Computed values

Within optB86b-vdW, Al4BAs5 (space group R3m) (using the Al4BP5 cell parameters) is found to have a calculated energy band gap of 0.7 eV. Within r2SCAN, Mg3N2 (space group P63/mmc) ((0001) plane strained biaxially by -2.25%, remaining dimensions unchanged) is found to have a calculated energy band gap of 2.1 eV. As measured, unstrained Mg3N2 (Ia-3) has a band gap of 2.8 eV. CaGe4O9 (space group C2) (under biaxial strain of -0.5% in the (010) plane) was studied in WC, where its calculated energy band gap equals 3.3 eV. MgCd3S4 (space group R3m) (under biaxial strain of -4.5% in the (10-10) plane) was studied in HSE06, where its calculated energy band gap equals 2.4 eV. Within HSE06, WRu3Al2 (space group P4/mmm) ((100) plane strained biaxially by +2%, remaining dimensions unchanged) is found to have a calculated energy band gap of 0.0 eV. Within TM, PbMg4Te3Se2 (space group C2/m) is found to have a calculated energy band gap of 1.2 eV. In2Ga3As5 (space group I-4m2) was studied in r2SCAN, where its calculated energy band gap equals 0.4 eV. Experiment gives Ga0.6In0.4As (alloy, F-43m) a band gap of 0.9 eV (polycrystal, direct, n-type, extrapolated to 0 K, optical absorption). SrCaZn (space group P4/nmm) was studied in LDA, where its calculated energy band gap equals 0.0 eV. Within HSE06, TiCr5 (space group C2/m) (-0.8% biaxial strain in the (010) plane) is found to have a calculated energy band gap of 0.0 eV. Within HSE06, TiAl3-type VPt3 (uniaxial strain ε = +1.5% along [110]) is found to have a calculated energy band gap of 0.0 eV. Within DD-r2SCANH, Cu2SbNS8 (space group C2) is found to have a calculated energy band gap of 1.6 eV. BeOsGe (space group I4mm) (using the BeOsSi cell parameters) was studied in r2SCAN, where its calculated energy band gap equals 0.6 eV. Within HSE06, InGa6N5As2 (space group R3m) is found to have a calculated energy band gap of 0.0 eV. Fr6H2BrCl3 (space group Cm) was studied in HISS, where its calculated energy band gap equals 4.0 eV. Within HSE06, Cs2CdGeS4 (space group I-4) is found to have a calculated energy band gap of 3.2 eV. K2ThGeSeS3 (space group Pm) (using the K2ThSnSeS3 cell parameters) was studied in LAK, where its calculated energy band gap equals 2.3 eV.